Simulation summary

LDA gives AlB₂N₃ in Cmc2₁ a mean atomic volume of 7.0 Å^3/atom.
PET-OMat-S (machine-learned potential) predicts that ordered Ga₀.₅Al₀.₅N in P4/mmm (-2% uniaxial strain along [001]) has a mean atomic volume of 9.0 Å^3/atom.
r2SCAN gives GaSc₂N₃ in I4/mmm a mean atomic volume of 10.9 Å^3/atom.
r2SCAN predicts that Li in Im-3m has a mean atomic volume of 21.0 Å^3/atom. Experimentally, it has a volume of 21.61 Å³/atom (293 K, diffraction).
PET-OMAD-S (machine-learned potential) predicts that Li₂CN₂ in I4/mmm (-1% uniaxial strain along [001]) has a mean atomic volume of 11.6 Å^3/atom. In experiments on unstrained Li2CN2 (I4/mmm), the volume is 11.78 Å³/atom (diffraction).
PET-OMAD-S (machine-learned potential) gives antifluorite K₂S a mean atomic volume of 32.9 Å^3/atom. Experimentally, it has a volume of 33.65 Å³/atom (diffraction).
SCAN gives AlIrAgTi in F4̄3m a mean atomic volume of 14.9 Å^3/atom.
PBEsol predicts that rock-salt ScAs in Fm3̄m has a mean atomic volume of 19.8 Å^3/atom. Experiment gives it a volume of 20.39 Å³/atom (diffraction).
rev-vdW-DF2 gives AlNb in I4₁/amd a mean atomic volume of 17.0 Å^3/atom.
LDA gives Zn₂CaN₂ in P3̄m1 a mean atomic volume of 11.7 Å^3/atom.
LDA predicts that Ni₂YSi₂ in I4/mmm has a mean atomic volume of 14.2 Å^3/atom. As measured, it has a volume of 14.97 Å³/atom (diffraction).
PBEsol predicts that chalcopyrite CdGeP₂ in I4̄2d has a mean atomic volume of 22.2 Å^3/atom. When it is measured, the volume is 22.15 Å³/atom (diffraction).